First-principles data

Compound  Space group  Case  Functional  Remark  Magnetic moment [μB per atom]  expt.
hexagonal CrCoGe  P63/mmc, No. 194  -  r²SCAN  -  1.12  -
orthorhombic MgCr2O5  Cmcm, No. 63  on the lattice of MgV2O5  PBEsol+U  -  0.50  -
cubic NaMoAl2F6  Fm-3m, No. 225  on the lattice of NaMoTl2F6  optB86b-vdW  -  0.30  -
LuScTi4Co6  I4/mmm  -  LDA  -  0.00  -
tetragonal Ti3Co2Cu  P4/mmm, No. 123  -  optPBE-vdW  -  0.21  -
MnIr3  P4/mmm  +2.25% biaxial strain in the (110) plane, other dimensions held  MS1  not the ground state  0.00  -
LiLu2RuO6  P21/c  -2.4% uniaxial strain along [010]  HISS  -  0.30  -
rhombohedral CaCrF6  R-3m, No. 166  -  LDA  -  0.25  -
VNi  Pm-3m  -  PBEsol  -  0.58  -
tetragonal Co5Al4Ge  P4/mmm, No. 123  +0.5% uniaxial strain along [001]  r²SCAN  -  0.16  -
cubic Sc6AlFeO2  Fm-3m, No. 225  -  rev-vdW-DF2  -  0.22  -
hexagonal AgCuMn2O4  P-6m2, No. 187  -  r²SCAN  not the ground state  1.00  -
trigonal Fe2Co3Si  P-3m1, No. 164  -  vdW-DF-cx  -  1.61  -
monoclinic HfVI6  C2/m, No. 12  +1.5% biaxial strain in the (0001) plane  rVV10  -  0.00  -
cubic ScIr2Pb  Fm-3m, No. 225  -  PBEsol  -  0.18  -
L12 TiCo3  -  -2.4% biaxial strain in the (110) plane  r²SCAN  doubtful  0.69  -
tetragonal Co5Ni  P4/mmm, No. 123  -  optB88-vdW  -  1.45  -
hexagonal CdCo3Ge2  P6/mmm, No. 191  -  PBEsol+SOC  -  0.16  -
TiFeNiAl  F-43m  +3% biaxial strain in the (001) plane  PBEsol+SOC  -  0.07  -
hexagonal TiVS2Te2  P-6m2, No. 187  on the lattice of TiMoS2Te2  SCAN  -  0.22  -
monoclinic NaMnO2  P2/c, No. 13  -  HSE06  -  0.00  -
MnRhCoSi  F-43m  -  HISS  -  1.31  -
tetragonal copper nitroprusside (FeCuC5N6O)  -  -1.2% biaxial strain in the (001) plane  HSE06  -  0.07  -
rhombohedral VSe2  R3m, No. 160  at 3 GPa  HSE06+D3(BJ)  -  0.33  -
ScMn2Si2  I4/mmm  -  HSE06  -  1.53  -
orthorhombic CoNiCu  Imm2, No. 44  -  LDA  -  0.73  -
LaMnSbO6  P312  -  MS0  -  0.33  -
cubic ZrIrCoAl  F-43m, No. 216  -  MN12-SX  -  0.25  -
cubic Mn2CoIn  F-43m, No. 216  -  LDA  not the ground state  1.94  saturation moment per atom = 0.475 μB (polycrystal, 5 K, SQUID)
tetragonal EuNi2Si2  I4/mmm, No. 139  -  LDA+U  -  0.00  -
hexagonal MnGeN2  P63/mmc, No. 194  on the lattice of CoGeN2  HSE06  -  0.75  -
MnB2  P63/mmc  -  AM05  -  0.22  MnB2 (AlB2 type, P6/mmm): saturation moment per atom = 0.0833 μB (bulk magnetic measurements)